Compound & Space group & Case & observed & Functional & Remark & Result \\
\hline
oxygen & P4$_{1}$2$_{1}$2, No. 92 & - & - & rVV10+SOC & - & max. atomic spin moment m$_{s}$ 0.810 μB; largest orbital moment magnitude on any atom 0.001 μB; ΔE relative to C2/m 4.93 meV/atom \\
InAlS$_{2}$Se & Cmc2$_{1}$, No. 36 & +3% equibiaxial strain in (010) & - & r2SCAN+D3(BJ) & - & hole effective mass (harmonic mean over directions) 0.823 m_0; E$_{strained}$ − E$_{unstrained}$ 16.32 meV/atom; mean biaxial stress (tension positive) 3.647 GPa \\
K2NiPbO4 & P2/m & no spin & - & r2SCAN+rVV10 & - & total energy minus that of the run with ferromagnetic starting moments 1500 meV per Ni atom \\
BaMgZnGa$_{2}$ & C2, No. 5 & - & - & vdW-DF-cx & doubtful: it includes the strain energy of another functional's geometry & energy relative to the I$\bar{4}$m2 ordering -3.858 meV/atom \\
Zr$_{2}$TiPtSe$_{8}$ & P2/m, No. 10 & P = 2 GPa & - & r2SCAN+rVV10 & - & cell volume per atom 22.6 Å3/atom \\
Zn$_{2}$PN$_{3}$ & Cmce, No. 64 & - & Zn2PN3 (Cmc21): band gap 3.7 eV (powder, diffuse reflectance) & LDA & - & computed bandgap energy 1.33 eV \\
LiLuCl$_{4}$ & I4$_{1}$/a, No. 88 & +1.2% equibiaxial strain in (100) & - & PBEsol & - & electron band mass 3.15 m_0 \\
Rh4Co5Ni & P-6m2 & - & - & MS-B86bl & - & electronic density of states near the Fermi level (within about 0.2 eV) 1.107 states/eV per atom; DOS spin polarization near E$_{F}$ -12.41 %; max. atomic spin moment m$_{s}$ 1.952 μB \\
YScO3 & Pmn21 & - & - & GW (G0W0 from r2SCAN) & - & computed minimum vertical band gap 3.994 eV \\
Fe2Ga2S5 & P-3m1 & - & - & PBEsol+SOC & not the ground state & electronic density of states near the Fermi level (within about 0.2 eV) 0.803 states/eV per atom; max. atomic spin moment m$_{s}$ 3.243 μB; largest orbital moment magnitude on any atom 0.107 μB \\
SrBiFeSnO6 & R3 & - & - & PBEsol+DMFT & not the ground state & computed bandgap energy 3.77 eV \\
Fe$_{7}$Sn & I4/mmm, No. 139 & - & - & PBEsol & - & length of lattice vector a 4.023 Å; cell parameter along the c axis 11.90 Å; mass per unit volume 8.788 g cm⁻³; mean nearest-neighbour distance 2.465 Å \\
Ti$_{3}$Te$_{4}$ & R$\bar{3}$m, No. 166 & - & - & HSE06 & - & total magnetic moment per atom 0.57 μB per atom \\
cesium hexafluoroaluminate & I4/m, No. 87 & - & - & evGW@r2SCAN & - & computed minimum vertical band gap 11.12 eV \\
InB$_{3}$P$_{4}$ & Cm, No. 8 & - & - & HSE06 & - & computed bandgap energy 0.00 eV \\
Ti$_{2}$Ta$_{5}$ & I4/mmm, No. 139 & -3.6% equibiaxial strain in (100) & - & SG4 & - & cell volume per atom 17.1 Å3/atom \\
HfSn2SSe5 & P3m1 & +1.5% uniaxial strain along [1-100], other dimensions held & - & vdW-DF & doubtful: the differences between the cells may be largely numerical noise or rounding & electron band mass 0.44 m_0 \\
Cd2SiGeP3Bi & P1 & - & - & LDA & - & electron band mass 0.06 m_0 \\
SbS & P$\bar{3}$m1, No. 164 & - & - & r2SCAN+D3(BJ) & - & length of lattice vector a 3.953 Å; cell parameter along the c axis 22.71 Å; mass per unit volume 4.987 g cm⁻³; mean nearest-neighbour distance 2.734 Å; shortest bond length from S to its first coordination sphere 2.667 Å; longest S–X distance (X = first-shell neighbor) 2.898 Å \\
Cs$_{2}$AuH$_{5}$ & I4mm, No. 107 & -1% equibiaxial strain in (001) & - & optB88-vdW & - & hole effective mass (harmonic mean over directions) 1.126 m_0; E$_{strained}$ − E$_{unstrained}$ 0.279 meV/atom; mean biaxial stress (tension positive) -0.212 GPa \\
ZnAl$_{2}$GeN$_{4}$ & I$\bar{4}$2m, No. 121 & - & - & PET-MAD-S 1.6 (machine-learned potential) & - & cell volume per atom 10.9 Å3/atom \\
NaLiWO$_{4}$ & I$\bar{4}$, No. 82 & - & - & RPA@r2SCAN & - & formation energy per atom -2.24 eV atom⁻¹ \\
Ag2SiS3 & Cc & on the lattice of Ag2GeS3 & - & PBEsol & - & electron band mass 0.18 m_0 \\
BaCuZn$_{2}$ & R3m, No. 160 & - & - & vdW-DF-C09 & - & electronic density of states near the Fermi level (within about 0.2 eV) 0.565 states/eV per atom; mean carrier speed at the Fermi energy 5.616 10⁵ m/s; ΔE relative to Cmcm 10.08 meV/atom \\